Within PET-MAD-S 1.6 (machine-learned potential), Ga2 In2 P3 Sb1 (space group Fmm2) is found to have a formation energy of -0.33 eV/atom.

Experiment gives Al2Cu (I4/mcm) a volume of 14.96 Å³/atom (diffraction). Within EAM (force field), theta-Al2Cu is found to have a volume of 14.7 Å³/atom.

Within DFT (PBEsol), an atomically thin sheet of Hf2 S1 Se4 Sn2 Te3 (remark: doubtful) is found to have a work function of 5.46 eV.

Within PBE+D3(BJ), a sheet of 6R-TaS2 (space group R3m) (1 layer) is found to have a mean distance to the nearest neighbour of 2.471 Å, a height between the outermost atoms of 3.086 Å and a lattice constant a of 3.342 Å.

The (110) surface of zinc-blende SiGe (space group F-43m) (9.9 Å film, hydrogen-capped) was studied in hybrid DFT (HSE06), where its electron affinity equals 3.19 eV.

Experimentally, HfCl4 (P2/c) has a formation enthalpy of -991.6 kJ/mol. HfCl4 (space group P2/c) was studied in DFT (LDA) (remark: doubtful: it includes the strain energy of another functional's geometry), where its formation energy equals -2.01 eV/atom.

A (10-10) film of TaNb2N3 (about 7 Å thick ({11-20} on the underlying hexagonal axes), with As for the outermost N) was studied in DFT (PBEsol), where its density of states within about 0.2 eV of the Fermi level equals 0.534 states/eV per atom.

Within DFT (PBEsol), the NiAs-type CrTe (10-10) surface (t_film = 7.1 Å) is found to have a magnetic moment of 1.99 μB/atom.

Sc4FeCo3Rh4 (space group P2/m) was studied in DFT (LDA) (remark: doubtful: it includes the strain energy of another functional's geometry), where its formation energy equals -0.53 eV/atom.

In the lab, TiO2 (rutile, P42/mnm) shows an electron affinity of 4 eV. the rutile TiO2 (001) surface (t_film = 7.4 Å) was studied in WC, where its electron affinity equals 4.19 eV.

Within MACE-MPA-0 (machine-learned potential), the strontium iron arsenide SrFe2As2 (space group I4/mmm) is found to have a formation energy of -0.54 eV/atom.

W substituting for Nb in TaNbC2 (space group R-3m) (1 in 7) was studied in DFT (PBE), where its density of states within about 0.4 eV of the Fermi level equals 0.352 states/eV per atom.

Au substituting for Hg in CdHgTe2 (space group P-4m2) (1 in 8) was studied in B3LYP (remark: doubtful: the k-mesh, or the interpolation on it, may be too coarse), where its net spin moment of the cell equals 3 μB and its largest spin moment on one atom equals 0.197 μB.

Within DFT (PBEsol), InAlO3 (space group R32) is found to have a formation energy of -2.42 eV/atom.

Within DFT (PBE), a substitutional Bi impurity at the Ti site in hafnium titanium oxide HfTiO4 (space group I-4m2) (1 in every 5 substituted) (remark: doubtful) is found to have a substitution energy of 7.00 eV.

Within DFT (PBEsol), Ni4SiGeO8 (space group F-43m) is found to have a density of 5.764 g/cm³, a mean distance to the nearest neighbour of 1.812 Å, a lattice constant a of 8.113 Å, a mean distance from Ge to its 4 nearest neighbours of 1.791 Å and a mean distance from Si to its 4 nearest neighbours of 1.668 Å.